DFT results

Compound & Space group & Theory & Result & observed \\
\hline
HgCdOSe & Pca2₁ & MACE-MPA-0 (machine-learned potential) & shear modulus (Hill average) 13.76 GPa; Young's modulus (Hill average) 38.51 GPa; Poisson's ratio (Hill average) 0.399; longitudinal speed of sound in a polycrystal 3.305 km/s; transverse speed of sound in a polycrystal 1.355 km/s; elastic Debye temperature 161.5 K & - \\
intermetallic TiCoAl & Cmcm & SevenNet-0 (machine-learned potential) & shear modulus (Hill average) 48.44 GPa; Young's modulus (Hill average) 132.2 GPa; Poisson's ratio (Hill average) 0.364; longitudinal speed of sound in a polycrystal 6.462 km/s; transverse speed of sound in a polycrystal 2.985 km/s; elastic Debye temperature 419.2 K & - \\
GeCr₂VS₆ & R3 & MACE-MPA-0 (machine-learned potential) & shear modulus (Hill average) 39.67 GPa; Young's modulus (Hill average) 100.3 GPa; elastic constant C11 126.5 GPa; elastic constant C12 46.54 GPa; elastic constant C13 48.41 GPa; elastic constant C33 102.3 GPa & - \\
Zr2Ti3O5 & C2/m & MACE-MPA-0 (machine-learned potential) & shear modulus (Hill average) 72.19 GPa; Young's modulus (Hill average) 189.2 GPa; highest zone-centre vibration of the computed cell 484.5 cm⁻¹; energy of mixing from TiO and ZrO in the C2/m structure 13.11 meV/atom; Poisson's ratio (Hill average) 0.311; longitudinal speed of sound in a polycrystal 6.895 km/s & - \\
barium palladium oxide BaPd₃O₄ & Pm3̄n & MACE-MPA-0 (machine-learned potential) & shear modulus (Hill average) 65.47 GPa; Young's modulus (Hill average) 170.0 GPa; elastic constant C11 212.5 GPa; elastic constant C12 104.6 GPa; elastic constant C44 74.52 GPa; highest zone-centre vibration of the computed cell 456.8 cm⁻¹ & - \\
CsPbCl2Br & P4/mbm & MACE-MPA-0 (machine-learned potential) & shear modulus (Hill average) 8.95 GPa; Young's modulus (Hill average) 22.91 GPa; elastic constant C11 24.46 GPa; elastic constant C12 11.76 GPa; elastic constant C13 10.10 GPa; elastic constant C33 49.20 GPa & - \\
GaAl3As2Sb2 & P3m1 & DFT-PBEsol & shear modulus (Hill average) 31.05 GPa; Young's modulus (Hill average) 79.33 GPa; elastic constant C11 102.5 GPa; elastic constant C12 41.82 GPa; elastic constant C13 29.77 GPa; elastic constant C33 127.3 GPa & - \\
Zr2Ni4GaSb & P-3m1 & MACE-MPA-0 (machine-learned potential) & shear modulus (Hill average) 72.11 GPa; Young's modulus (Hill average) 187.4 GPa; elastic constant C11 257.2 GPa; elastic constant C12 126.1 GPa; elastic constant C13 95.84 GPa; elastic constant C33 254.9 GPa & - \\
intermetallic YAu₅ & F4̄3m & SevenNet-l3i5 (machine-learned potential) & shear modulus (Hill average) 23.44 GPa; Young's modulus (Hill average) 66.09 GPa; elastic constant C11 141.2 GPa; elastic constant C12 112.0 GPa; elastic constant C44 32.23 GPa; Poisson's ratio (Hill average) 0.409 & - \\
Sr2PtZn & P21/m & SevenNet-0 (machine-learned potential) & shear modulus (Hill average) 11.72 GPa; Young's modulus (Hill average) 31.55 GPa; Poisson's ratio (Hill average) 0.346; longitudinal speed of sound in a polycrystal 2.821 km/s; transverse speed of sound in a polycrystal 1.370 km/s; elastic Debye temperature 149.2 K & - \\
In6NSb3As2 & Cm & PET-MAD-S 1.6 (machine-learned potential) & shear modulus (Hill average) 22.30 GPa; Young's modulus (Hill average) 58.68 GPa; highest zone-centre vibration of the computed cell 467.9 cm⁻¹; Poisson's ratio (Hill average) 0.316; longitudinal speed of sound in a polycrystal 3.755 km/s; transverse speed of sound in a polycrystal 1.949 km/s & - \\
AlGa₂Sc₄BN₈ & P1 & PET-MAD-S 1.6 (machine-learned potential) & shear modulus (Hill average) 90.49 GPa; Young's modulus (Hill average) 217.3 GPa; highest zone-centre vibration of the computed cell 985.7 cm⁻¹; Poisson's ratio (Hill average) 0.201; longitudinal speed of sound in a polycrystal 7.324 km/s; transverse speed of sound in a polycrystal 4.482 km/s & - \\
ordered Al₀.₇₅Ga₀.₂₅Se₀.₅S₀.₅ & Cm & PET-MAD-S 1.6+D3(BJ) (machine-learned potential) & shear modulus (Hill average) 15.18 GPa; Young's modulus (Hill average) 37.69 GPa; highest zone-centre vibration of the computed cell 480.1 cm⁻¹; Poisson's ratio (Hill average) 0.242 & - \\
ordered Ba₀.₅Sr₀.₅CdSbBr & P2/m & PET-MAD-S 1.6 (machine-learned potential) & shear modulus (Hill average) 13.27 GPa; Young's modulus (Hill average) 33.65 GPa; highest zone-centre vibration of the computed cell 149.9 cm⁻¹; Poisson's ratio (Hill average) 0.268; longitudinal speed of sound in a polycrystal 2.833 km/s; transverse speed of sound in a polycrystal 1.594 km/s & - \\
copper gold telluride CuAu₂Te₄ & C2/m & PET-OMAD-S (machine-learned potential) & shear modulus (Hill average) 18.79 GPa; Young's modulus (Hill average) 52.18 GPa; Poisson's ratio (Hill average) 0.388; longitudinal speed of sound in a polycrystal 3.261 km/s; transverse speed of sound in a polycrystal 1.393 km/s; elastic Debye temperature 163.2 K & - \\
intermetallic Rh₂CoCu₂Al₅ & Amm2 & MACE-MPA-0 (machine-learned potential) & shear modulus (Hill average) 66.40 GPa; Young's modulus (Hill average) 176.2 GPa; Poisson's ratio (Hill average) 0.327; longitudinal speed of sound in a polycrystal 6.197 km/s; transverse speed of sound in a polycrystal 3.144 km/s; elastic Debye temperature 445.9 K & - \\
ordered Zn₀.₅Hg₀.₅Te₀.₁₂₅S₀.₁₂₅Se₀.₇₅ & Pm & MACE-MPA-0 (machine-learned potential) & shear modulus (Hill average) 14.99 GPa; Young's modulus (Hill average) 40.48 GPa; highest zone-centre vibration of the computed cell 255.0 cm⁻¹; energy of mixing from Zn2Hg2SSe3 and Zn2Hg2TeSe3 in the R3m structure 2.287 meV/atom; Poisson's ratio (Hill average) 0.350; longitudinal speed of sound in a polycrystal 3.178 km/s & - \\
titanium molybdenum carbide TiMoC & I4₁md & PET-OMat-S (machine-learned potential) & shear modulus (Hill average) 52.89 GPa; Young's modulus (Hill average) 145.7 GPa; elastic constant C11 408.6 GPa; elastic constant C12 134.8 GPa; elastic constant C13 121.1 GPa; elastic constant C33 257.0 GPa & - \\
ordered Hf₀.₈₇₅Zr₀.₁₂₅Si & Cm & PET-MAD-S 1.6 (machine-learned potential) & shear modulus (Hill average) 89.95 GPa; Young's modulus (Hill average) 221.9 GPa; highest zone-centre vibration of the computed cell 420.6 cm⁻¹; energy of mixing from HfSi and ZrSi in the Pnma structure 1.792 meV/atom; Poisson's ratio (Hill average) 0.234; longitudinal speed of sound in a polycrystal 5.207 km/s & - \\
intermetallic Pd₄Ni₄Pt & I4/mmm & PET-OMat-S (machine-learned potential) & shear modulus (Hill average) 62.99 GPa; Young's modulus (Hill average) 169.4 GPa; elastic constant C11 278.1 GPa; elastic constant C12 116.6 GPa; elastic constant C13 158.3 GPa; elastic constant C33 216.6 GPa & - \\
Cd2HgS2Se & Imm2 & Stillinger-Weber (force field) & shear modulus (Hill average) 32.00 GPa; Young's modulus (Hill average) 81.35 GPa; Poisson's ratio (Hill average) 0.271; longitudinal speed of sound in a polycrystal 4.093 km/s; transverse speed of sound in a polycrystal 2.294 km/s; elastic Debye temperature 257.0 K & - \\
Ca3EuP2Br2 & Pm & MACE-MPA-0 (machine-learned potential) & shear modulus (Hill average) 20.59 GPa; Young's modulus (Hill average) 52.05 GPa; highest zone-centre vibration of the computed cell 268.2 cm⁻¹; energy of mixing from Eu2PBr and Ca2PBr in the R-3m structure 3.853 meV/atom; Poisson's ratio (Hill average) 0.264; longitudinal speed of sound in a polycrystal 4.230 km/s & - \\
intermetallic BaZnIn₄ & Cmcm & PET-OMAD-S (machine-learned potential) & shear modulus (Hill average) 19.42 GPa; Young's modulus (Hill average) 50.33 GPa; Poisson's ratio (Hill average) 0.296; longitudinal speed of sound in a polycrystal 3.079 km/s; transverse speed of sound in a polycrystal 1.659 km/s; elastic Debye temperature 186.2 K & - \\
Ni₂Ba₆S₃O₅ & C2 & PET-OMat-S (machine-learned potential) & shear modulus (Hill average) 17.99 GPa; Young's modulus (Hill average) 47.62 GPa; highest zone-centre vibration of the computed cell 544.7 cm⁻¹; Poisson's ratio (Hill average) 0.324; longitudinal speed of sound in a polycrystal 3.789 km/s; transverse speed of sound in a polycrystal 1.933 km/s & - \\
ordered MgNi₅As₀.₅P₁.₅ & C2 & PET-OMat-S (machine-learned potential) & shear modulus (Hill average) 53.77 GPa; Young's modulus (Hill average) 143.6 GPa; highest zone-centre vibration of the computed cell 436.1 cm⁻¹; energy of mixing from MgNi5P2 and MgNi5As2 in the Immm structure 3.581 meV/atom; Poisson's ratio (Hill average) 0.335; longitudinal speed of sound in a polycrystal 5.739 km/s & - \\
Ba₂TeH₂ & I4/mmm & hybrid DFT (HSE06) & shear modulus (Hill average) 17.98 GPa; Young's modulus (Hill average) 45.40 GPa; elastic constant C11 71.58 GPa; elastic constant C12 12.42 GPa; elastic constant C13 19.52 GPa; elastic constant C33 45.14 GPa & - \\
ScBiSe3 & Cm & rVV10 & shear modulus (Hill average) 20.75 GPa; Young's modulus (Hill average) 52.61 GPa; Poisson's ratio (Hill average) 0.267 & - \\
Pb₆SeS₅ & P6̄2m & DFT (r2SCAN) & shear modulus (Hill average) 26.09 GPa; Young's modulus (Hill average) 67.59 GPa; Poisson's ratio (Hill average) 0.295; longitudinal speed of sound in a polycrystal 3.469 km/s; transverse speed of sound in a polycrystal 1.869 km/s; elastic Debye temperature 205.9 K & - \\
intermetallic Rh₃In₄ & R3̄m & PET-OMAD-S (machine-learned potential) & shear modulus (Hill average) 49.17 GPa; Young's modulus (Hill average) 131.1 GPa; elastic constant C11 205.0 GPa; elastic constant C12 105.8 GPa; elastic constant C13 87.92 GPa; elastic constant C33 207.3 GPa & - \\
Ga₂SeS₄ & I4/m & PET-MAD-S 1.6 (machine-learned potential) & shear modulus (Hill average) 25.47 GPa; Young's modulus (Hill average) 58.35 GPa; elastic constant C11 62.64 GPa; elastic constant C12 -10.09 GPa; elastic constant C13 14.22 GPa; elastic constant C33 107.7 GPa & - \\
tetragonal potassium azide & I4/mcm & DFT (r2SCAN) & shear modulus (Hill average) 14.34 GPa; Young's modulus (Hill average) 36.12 GPa; elastic constant C11 51.48 GPa; elastic constant C12 19.22 GPa; elastic constant C13 13.52 GPa; elastic constant C33 35.23 GPa & C13 = 11.7 GPa (ultrasonic), C33 = 32.3 GPa (ultrasonic) \\
intermetallic SrPdZnSn₂ & P4/nmm & MACE-MPA-0 (machine-learned potential) & shear modulus (Hill average) 17.04 GPa; Young's modulus (Hill average) 46.23 GPa; elastic constant C11 75.49 GPa; elastic constant C12 33.06 GPa; elastic constant C13 47.48 GPa; elastic constant C33 81.26 GPa & - \\